{"compound": "Li3Ir8Ge5", "space_group": "Pm-3m", "method": "DFT (PBEsol)", "K0 [GPa]": 230}
{"compound": "Zr4SiN3", "space_group": "P63/mmc, No. 194", "method": "r2SCAN meta-GGA", "E_f [eV/atom]": -1.58}
{"compound": "Ti4C3Te", "space_group": "P63/mmc, No. 194", "method": "r2SCAN meta-GGA", "calculated density [g/cm3]": 5.89, "decomposition energy (negative if stable) [meV/atom]": 94, "E_coh [eV/atom]": 6.34, "electronic density of states at the Fermi level N(EF) [per eV per atom]": 0.31}
{"compound": "TlScO3", "space_group": "R3c, No. 161", "method": "r2SCAN meta-GGA", "atomic volume [A^3/atom]": 12.9}
{"compound": "potassium disilicate", "space_group": "P21/c, No. 14", "method": "r2SCAN meta-GGA", "modulus of elasticity in shear [GPa]": 24, "E-modulus [GPa]": 61, "experiment": "K2Si2O5 (amorphous): shear modulus 18 GPa, Young's modulus 48.9 GPa"}
{"compound": "Dion–Jacobson CsBa2Nb3O10", "method": "an optimally tuned hybrid (PBE-based)", "tuned short-range exact-exchange admixture [%]": 20.1, "mean-square spread of the Wannier orbital chosen for optimal tuning [Å²]": 1.67}
{"compound": "(0001)-oriented Ac2Pd6Si surface", "space_group": "P-3m1, No. 164", "method": "RPBE", "RPBE adsorption energy of O [eV]": 0.85, "RPBE Ead(CO) [eV]": -0.58, "O adsorption energy minus CO adsorption energy (RPBE) [eV]": 1.43}
{"compound": "CsSbO3", "space_group": "R-3, No. 148", "method": "r2SCAN meta-GGA", "modulus of elasticity in shear [GPa]": 19, "E-modulus [GPa]": 47}
{"compound": "Hf3TiGe7TcF32", "space_group": "Cm, No. 8", "method": "r2SCAN+rVV10", "E_f [eV/atom]": -2.93}
{"compound": "Ba2GaNbO6", "space_group": "Fm-3m, No. 225", "method": "HSE06 hybrid DFT", "E_f [eV/atom]": -2.75}
{"compound": "TiMoTe4", "space_group": "Pmn21, No. 31", "method": "r2SCAN+D4", "maximum local magnetic moment [μB]": 1.52, "volume magnetization μ0M [T]": 0.00, "abs((N_↑ − N_↓)/(N_↑ + N_↓)) at EF [%]": 0.00, "energy of the lowest non-ferromagnetic order relative to the ferromagnetic state [meV per magnetic atom]": -136.1}
{"compound": "In4AlN5", "space_group": "Cm, No. 8", "system": "neutral N monovacancy", "method": "r2SCAN meta-GGA", "change in net spin moment caused by a single vacancy [μB]": 0.00}
{"compound": "(001)-oriented trivanadium tetrasulfide surface", "space_group": "C2/m, No. 12", "method": "r2SCAN meta-GGA", "E_ads(N) from r2SCAN [eV]": -1.13}
{"compound": "NaSr2BiTe", "space_group": "P4/nmm", "method": "r2SCAN+rVV10", "calculated density [g/cm3]": 5.08, "decomposition energy (negative if stable) [meV/atom]": 39, "E_coh [eV/atom]": 3.34}
{"compound": "(3-2-12)-oriented La5Th3Ge6 surface", "space_group": "R3, No. 146", "method": "r2SCAN meta-GGA", "surface formation energy [J/m2]": 1.07}
{"compound": "YSnO2F", "space_group": "P4/nmm, No. 129", "method": "r2SCAN meta-GGA", "modulus of elasticity in shear [GPa]": 39, "E-modulus [GPa]": 96}
{"compound": "GaAl3N4", "space_group": "P3m1", "method": "HSE06 hybrid DFT", "calculated bandgap [eV]": 4.70, "experiment": "Al0.75Ga0.25N (alloy, wurtzite, P63mc): band gap 5.25 eV (film, 300 K, deep-UV photoluminescence)"}
{"compound": "RbIrO3", "space_group": "P63/mmc, No. 194", "method": "HSE06 hybrid DFT", "calculated direct gap Eg^dir [eV]": 1.36}
{"compound": "Ac2SbN", "space_group": "P21/m, No. 11", "method": "G0W0@r2SCAN (with r2SCAN's spin-orbit coupling added)", "calculated energy difference between the lowest direct and fundamental quasiparticle gaps (G₀W₀ including spin–orbit coupling) [eV]": 0.00}
{"compound": "Hf10CoSb5", "space_group": "I422", "method": "r2SCAN meta-GGA", "modulus of elasticity in shear [GPa]": 64, "E-modulus [GPa]": 166}
{"compound": "Ba(O2)2", "space_group": "R-3m", "method": "r2SCAN+rVV10", "atomic volume [A^3/atom]": 14.2}
{"compound": "K2VO3", "space_group": "Cmce, No. 64", "method": "r2SCAN meta-GGA", "magnetic moment [μB per atom]": 0.00}
{"compound": "Cu4Mo5O17", "space_group": "P-1, No. 2", "method": "HSE06 hybrid DFT", "magnetic moment [μB per atom]": 0.00}
{"compound": "(10-10)-oriented B2AsP surface", "space_group": "P3m1, No. 156", "method": "r2SCAN+rVV10", "surface formation energy [J/m2]": 1.56}